Calculated properties

compound, symmetry, case, method, remark, result, expt.
InGaO3, "R-3, rhombohedral", -, HSE06+D3(BJ), -, calculated minimum direct energy gap 3.606 eV, "InGaO3 (β-Ga2O3 type, C2/m): band gap = 3.3 eV (approximate)"
WTiO4, "I-4m2, tetragonal", -, SCAN, doubtful: it includes the strain energy of another functional's geometry, formation energy -2.57 eV atom⁻¹, -
ordered AlTa0.5Nb0.5O4, "Pnc2, orthorhombic", -, HSE06@PBE, -, calculated minimum direct energy gap 5.031 eV, -
K3Ca2SbO6, "Fddd, orthorhombic", "under uniaxial strain of -3.6% in the [010] direction, other dimensions fixed", GGA-PBEsol, -, "strain-induced change in total energy 10.73 meV atom⁻¹; σ (uniaxial, tension positive) -6.549 GPa", -
SnPtTe4, "P-3m1, trigonal", -, PBE+D3(BJ), -, volumetric mass density 8.428 g/cm3; mean nearest-neighbor separation 2.856 Å; unit-cell parameter a 4.117 Å; cell length c 11.06 Å; avg. NN distance at the Te site (3 neighbors) 2.856 Å, -
Sr2H3I, "P-3m1, trigonal", under uniaxial strain of -2% in the [1-100] direction, HSE06@PBE, -, calculated band gap E_g 3.01 eV, -
HfNbCrN3, "P3m1, trigonal", under uniaxial strain of -1% in the [0001] direction, SevenNet-l3i5 (machine-learned potential), -, "strain-induced change in total energy 0.325 meV atom⁻¹; σ (uniaxial, tension positive) -0.996 GPa", -
Ga2AlPSb2, "P3m1, trigonal", -, r2SCAN+rVV10, -, calculated band gap E_g 0.00 eV, -
WSiO4, "F-43m, cubic", external pressure of 1.5 GPa, MACE-MPA-0 (machine-learned potential), -, cell volume per atom 23.2 A^3/atom, -
AuHgPbP2, "Cm, monoclinic", -, PET-OMat-S (machine-learned potential), -, cell volume per atom 23.7 A^3/atom, -
ordered PtGe0.5Si0.5, "Pmn2_1, orthorhombic", external pressure of 20 GPa, GGA-PBEsol, -, DOS within ~0.2 eV of E_F 0.215 states/eV per atom, -
TiRu2NiSi4, "Pm, monoclinic", -, GGA-PBEsol, "doubtful: the average over energy may be far from the value at the Fermi level itself, and can even change the other way", DOS within ~0.2 eV of E_F 0.475 states/eV per atom, -
TaPtS4, P2/m, -, r2SCAN+D3(BJ), -, formation energy -0.76 eV atom⁻¹, -
VSnS4, "Cmmm, orthorhombic", external pressure of 3 GPa, GGA-PBEsol, -, largest V–ligand distance in the first coordination shell 2.338 Å; volume change -3.137 %, -
CrAu4, "I4/m, tetragonal", under uniaxial strain of -1% in the [100] direction, GGA-PBE, -, "DOS within ~0.2 eV of E_F 0.493 states/eV per atom; spin polarisation near the Fermi level 27.92 %; highest spin magnetic moment among all atomic sites 3.561 μ_B; strain-induced change in total energy 0.388 meV atom⁻¹; σ (uniaxial, tension positive) -0.667 GPa", "unstrained CrAu4 (Au4X structure, I4/m): ordered moment = 3.2 μB (for Cr, literature magnetic measurement)"
La3InB, "Pm-3m, cubic", -, GGA-PBEsol, -, DOS within ~0.2 eV of E_F 1.014 states/eV per atom; Voigt–Reuss–Hill shear modulus 26.78 GPa; Young's modulus (Voigt–Reuss–Hill average) 68.08 GPa; elastic modulus C11 86.89 GPa; elastic modulus C12 30.89 GPa; elastic modulus C44 26.00 GPa, -
CaHfAs2, "R-3m, rhombohedral", (0001) plane strained biaxially by +1%, rev-vdW-DF2, -, cell volume per atom 23.1 A^3/atom, -
La2ScAlO6, I4/m, on the lattice of Lu2ScAlO6, GGA-PBEsol, -, effective mass of electrons 0.61 m_e, -
MoCo, "P4/mmm, tetragonal", -, MACE-MPA-0 (machine-learned potential), -, formation energy 0.14 eV atom⁻¹, -
cinnabar-type HgSe, P3121, -, PET-OMAD-S (machine-learned potential), -, cell volume per atom 25.3 A^3/atom, HgSe (F-43m): volume = 28.15 Å³/atom (diffraction)
AlWMo2, P2/m, +0.8% biaxial strain in the (100) plane, GGA-PBE, -, DOS within ~0.2 eV of E_F 0.686 states/eV per atom; mean Fermi velocity ⟨v_F⟩ 4.117 10⁵ m/s, -
W2AlN3, P3m1, -, PET-OMAD-S (machine-learned potential), -, lowest zone-center optical phonon frequency (negative if imaginary) 32.29 1/cm, -
In3Ag5O4, "C2/m, monoclinic", -, SCAN, -, DOS within ~0.4 eV of E_F 0.199 states/eV per atom, -
InGaPAs, P3m1, at 4 GPa, GGA-PBEsol, -, volume change -5.332 %, -